DFT results

Q: What does HSEsol give for body-centered cubic Ba?
A: The elastic stiffness constant C33 is 12.1 GPa, the elastic stiffness constant C44 is 10.7 GPa and the elastic stiffness constant C66 is 10.7 GPa.
In experiments on it, the C44 is 10 GPa (bcc).

Q: What does BLYP give for MgAl2O4 spinel?
A: The elastic stiffness constant C33 is 252 GPa, the elastic stiffness constant C44 is 143 GPa and the elastic stiffness constant C66 is 143 GPa.
Experiment gives MgAl2O4 (Fd-3m) a C44 of 155.7 GPa (cubic spinel, single crystal, 300 K, Brillouin light scattering).

Q: What does MS2 give for NaCl-type NaI?
A: The elastic stiffness constant C33 is 33.3 GPa, the elastic stiffness constant C44 is 8.2 GPa and the elastic stiffness constant C66 is 8.2 GPa.
Measurements on NaI (Fm-3m) find a C44 of 7.37 GPa (single crystal, 293 K, ultrasonic).

Q: What does revTPSS give for LaPdBi in F-43m?
A: The elastic stiffness constant C33 is 141 GPa, the elastic stiffness constant C44 is 30.6 GPa and the elastic stiffness constant C66 is 30.6 GPa.

Q: What does optB88-vdW give for B2 CsI?
A: The elastic stiffness constant C33 is 26.5 GPa, the elastic stiffness constant C44 is 8.4 GPa and the elastic stiffness constant C66 is 8.4 GPa.
In the lab, CsI (Pm-3m) shows a C44 of 8.25 GPa (single crystal, 4.2 K).

Q: What does LAK give for L12 FeNi3 in No. 221?
A: The elastic stiffness constant C33 is 259 GPa, the elastic stiffness constant C44 is 133 GPa and the elastic stiffness constant C66 is 133 GPa.
Experimentally, FeNi3 (Pm-3m) has a C44 of 124 GPa (298 K).

Task: estimate the rev-vdW-DF2 result for CsCl-type YMg.
Answer: elastic stiffness constant C33 52.2 GPa, elastic stiffness constant C44 39.0 GPa and elastic stiffness constant C66 39.0 GPa
Experiment gives it a C44 of 39 GPa.

Task: estimate the BLYP result for KTaO3 in No. 221.
Answer: elastic stiffness constant C33 388 GPa, elastic stiffness constant C44 97.0 GPa and elastic stiffness constant C66 97.0 GPa
Measurements on it find a C44 of 109 GPa (cubic, single crystal, 298 K).

Q: What does optB86b-vdW give for chalcopyrite CuGaS2 in I-42d?
A: The elastic stiffness constant C33 is 111 GPa, the elastic stiffness constant C44 is 48.8 GPa and the elastic stiffness constant C66 is 49.0 GPa.

Q: What does BLYP give for rock salt NaF in No. 225?
A: The elastic stiffness constant C33 is 88.4 GPa, the elastic stiffness constant C44 is 27.4 GPa and the elastic stiffness constant C66 is 27.4 GPa.
Measurements on it find a C44 of 28.1 GPa (295 K).

Q: What does BEEF-vdW give for gray As in R-3m (remark: it relaxed far from the starting structure)?
A: The elastic stiffness constant C33 is 6.3 GPa, the elastic stiffness constant C44 is 0.7 GPa and the elastic stiffness constant C66 is 38.2 GPa.
Experimentally, it has a C33 of 58.7 GPa (single crystal, ultrasonic pulse echo), a C44 of 22.6 GPa (α-As) and a C66 of 50 GPa (single crystal, ultrasonic pulse echo).

Task: estimate the r2SCAN meta-GGA result for NaClO3 in No. 198.
Answer: elastic stiffness constant C33 58.5 GPa, elastic stiffness constant C44 12.8 GPa and elastic stiffness constant C66 12.8 GPa
In experiments on it, the C44 is 11.6 GPa (cubic, single crystal, 298 K).